Simulation summary

According to PBEsol, MnFePt6 (space group No. 123) (-0.8% (100) biaxial strain) has an average DOS within approximately ±0.2 eV of the Fermi level of 0.840 states/eV per atom, a spin polarisation in the vicinity of the Fermi level of -0.61 %, a largest on-site spin moment of 3.721 μB, an E(ε) − E(0) of 2.123 meV atom⁻¹ and an average of the two in-plane principal stresses (tension taken as positive) of -2.845 GPa.
At the PBEsol level, IrNi3Si4 (space group No. 9) shows a mean atomic volume of 12.5 Å^3/atom.
At the RPBE level, a free-standing 2D crystal of InGe2SbS5 (remark: doubtful) shows an electron affinity of 5.08 eV.
According to MACE-MPA-0 (machine-learned potential), RuCo2Si6 (space group P-3m1) (+2% biaxial strain in the (11-20) plane, other dimensions held) has an E(ε) − E(0) of 12.30 meV atom⁻¹ and an average of the two in-plane principal stresses (tension taken as positive) of 6.870 GPa.
At the PBEsol level, CuAu-ordered In0.5Ga0.5Sb (uniaxial strain ∥ [100]: +1.6%, transverse dimensions constant) shows a mean nearest-neighbour distance of 2.719 Å, a shortest Ga–X distance (X in the first shell) of 2.684 Å and a maximum first-shell bond length around gallium of 2.698 Å.
According to PET-OMat-S (machine-learned potential), wurtzite AlN (space group P63mc) (+1.6% biaxial strain in the (11-20) plane) has an E(ε) − E(0) of 6.632 meV atom⁻¹ and an average of the two in-plane principal stresses (tension taken as positive) of 6.272 GPa.
At the WC level, ordered Na0.5Li0.5Te (space group No. 156) shows an enthalpy of formation of -0.67 eV/atom.
According to revPBE, YFe2 (space group No. 194) (+2.25% (0001) biaxial strain) has an average DOS within approximately ±0.4 eV of the Fermi level of 0.999 states/eV per atom, a spin polarisation in the vicinity of the Fermi level of -25.82 % and a largest on-site spin moment of 1.969 μB. Measurements on unstrained YFe2 (cubic, Fd-3m) find an ordered moment of 1.77 μB (for Fe, from net magnetization and neutron Y moment).
According to PBEsol, hexagonal tungsten monocarbide (at the lattice parameters of WN) has a single-crystal elastic constant C33 of 979.7 GPa, a single-crystal elastic constant C44 of 341.1 GPa, a Poisson's ratio (Voigt–Reuss–Hill average) of 0.213, a polycrystalline longitudinal sound velocity of 7.341 km s⁻¹, a transverse acoustic velocity vT in polycrystalline form of 4.433 km s⁻¹ and a Debye characteristic temperature from elastic data of 675.8 K. In the lab, unstrained WC (P-6m2) shows a C33 of 972 GPa (single crystal), a C44 of 328 GPa (single crystal), a Poisson's ratio of 0.22 (298 K), a longitudinal speed of sound of 6655 m/s and a transverse speed of sound of 4.3 km/s (ceramic, hot-pressed, 2.8 wt% W2C, about 1% porosity). In the lab, unstrained WC (hexagonal, P-6m2) shows a Debye temperature of 493 K (calorimetric, computed per mole of metal atoms, not per mole of all atoms, low-temperature specific heat).
At the r2SCAN+rVV10 level, a sheet of In5GaTe6 shows an electron affinity of 3.77 eV.
According to PBEsol, ordered Mg0.5Hg0.5S (space group No. 115) (-2.4% (001) biaxial strain) has a unit-cell parameter a of 4.014 Å, a unit-cell edge length c of 5.863 Å, a ρ of 5.079 g/cm³, a mean nearest-neighbour distance of 2.461 Å, a shortest Mg–X distance (X in the first shell) of 2.437 Å and a maximum first-shell bond length around magnesium of 2.437 Å.
At the r2SCAN level, a free-standing 2D crystal of SnS2 (stannic sulfide) (ε_biax = +3% in plane) shows an ionization energy of 7.31 eV.
At the PBE+D3(BJ) level, LiAu2SbI6 (space group No. 83) shows a lowest zone-center optical phonon frequency (negative if imaginary) of -69.68 cm⁻¹.
According to optB88-vdW, CuGaSiO4 (space group No. 9) (+1.5% (001) biaxial strain) has an electron effective mass of 1.43 m_e.
According to PET-OMAD-S+D3(BJ) (machine-learned potential), ordered Hf0.75Ti0.25S2 (space group No. 10) has a lowest zone-center optical phonon frequency (negative if imaginary) of 36.19 cm⁻¹.
According to PBEsol, GaScO3 (space group No. 8) (+5.4% shear deformation between [001] and [010]) has a mean nearest-neighbour distance of 1.933 Å, a shortest O–X distance (X in the first shell) of 1.858 Å and a maximum first-shell bond length around oxygen of 2.164 Å.
At the LDA level, rock-salt scandium(III) nitride (space group No. 225) (+3.38% shear deformation between [110] and [001]) shows a lowest zone-center optical phonon frequency (negative if imaginary) of 303.3 cm⁻¹.
According to LDA, Ca2TiMnO6 (space group No. 123) (at the lattice parameters of Sr2TiMnO6) has a mean nearest-neighbour distance of 2.032 Å and a mean Ca-site bond distance (CN = 12) of 2.691 Å.
At the GW (G0W0@PBE) level, HfSSe (space group No. 156) (+4.5% shear deformation between [1-100] and [0001]) shows a computed band gap Eg of 1.16 eV.
According to HSEsol, a free-standing 2D crystal of ordered Mo0.75W0.25Se2 has an ionization energy of 5.45 eV.
At the PBE0@PBE level, Zn4S3Se (space group P3m1) (-2% biaxial strain in the (0001) plane) shows a computed minimum direct energy gap of 3.194 eV.
At the PBE level, Al3P2As (space group No. 44) shows a harmonic mean of the directional hole effective masses of 0.320 m_e.
According to PBE0, Pb6SSe5 (space group No. 10) has a computed band gap Eg of 1.51 eV.
According to PBEsol, Zn2NCl (space group P-4m2) (remark: doubtful: the gap is so narrow that the bands may be inverted) has an electron effective mass of 0.12 m_e.
At the LDA level, Sc2In3B3N8 (space group No. 6) shows a harmonic mean of the directional hole effective masses of 0.601 m_e.
At the PET-OMat-S (machine-learned potential) level, RuCo3Si8 (space group No. 65) shows a compression modulus of 167 GPa.
According to PBEsol, Fe3Co6InAl2 (space group No. 71) ((001) biaxial strain, ε∥ = -3.6%, ε⊥ = 0) has a computed band gap Eg of 0.00 eV.
According to PBE, HfZrTi2O8 (space group No. 21) (remark: doubtful: it includes the strain energy of another functional's geometry) has an enthalpy of formation of -3.28 eV/atom.
According to MACE-MPA-0 (machine-learned potential), ZnSnO3 (zinc tin trioxide) (space group No. 155) (remark: without LO-TO splitting) has a top zone-centre optical mode of 630 cm⁻¹.
According to AM05, YZn5 (space group No. 191) has a mean atomic volume of 16.0 Å^3/atom. In experiments on YZn5 (P6/mmm), the volume is 17.00 Å³/atom (diffraction).
At the LDA level, PdNi3Sn4 (space group No. 6) shows a mean atomic volume of 16.5 Å^3/atom.
At the PBEsol level, Ti3CrCN3 (space group Cm) (-1% uniaxial strain along [001]) shows a mean atomic volume of 9.1 Å^3/atom.